Simulation summary

| formula | symmetry | method | formation energy per atom [eV per atom] | experiment |
|---|---|---|---|---|
| Sr2(O2)F2 | C2/m, No. 12 | r2SCAN | -3.1 | - |
| Sc4TaN5 | Immm, No. 71 | r²SCAN+rVV10 | -2.1 | - |
| V5Si3 | I4/mcm | PBEsol | -0.6 | formation enthalpy = -472 kJ/mol (give or take 0.021) |
| Nd5AgSe8 | I-4, No. 82 | r²SCAN+rVV10 | -2.0 | - |
| Cs2Pd2Au | R-3m, No. 166 | r2SCAN | -0.2 | - |
| YMgCu4 | F-43m, No. 216 | r2SCAN | -0.2 | - |
| Hg2Ir2O7 | Fd-3m, No. 227 | r2SCAN | -0.7 | - |
| AgHg3Cl8 | P-1, No. 2 | r²SCAN+rVV10 | -0.8 | - |